Calculated properties

crystal, symmetry, case, method, remark, result, measured
Ag2InGaF6, C2/m, on the lattice of Ag2AuGaF6, r2SCAN meta-GGA, without LO-TO splitting, highest zone-center phonon frequency 535 cm⁻¹, -
Ti4NbWAl6, "C2/m, no. 12", -, optB86b-vdW, -, density of states within about 0.4 eV of the Fermi level 0.695 states/eV per atom, -
Ca3SeC3, "P-6m2, no. 187", "-2.25% uniaxial strain along [0001], other dimensions held", HSE06 hybrid DFT, without LO-TO splitting, highest zone-center phonon frequency 1776 cm⁻¹, -
ReB2-type RuB2, -, +2% uniaxial strain along [0001], r2SCAN meta-GGA, -, volume 9.0 Å³ per atom, unstrained RuB2 (Pmmn): volume = 8.97 Å³/atom (diffraction)
In6P4SbAs, "Cm, no. 8", +3% biaxial strain in the (010) plane, r2SCAN meta-GGA, -, longest distance from Sb to its first shell of neighbours 2.828 Å; strain normal to the (010) plane -1.793 %, -
YbPdLi4, "F-43m, no. 216", -, GGA-PBEsol, -, formation energy -0.07 eV per atom, -
ordered AgIn0.5Al0.5Se2, "I-4, no. 82", -, WC, -, volume 26.2 Å³ per atom, -
K2Cd2OSe2, "C2/m, no. 12", -, GGA-PBEsol, -, volume 24.8 Å³ per atom, -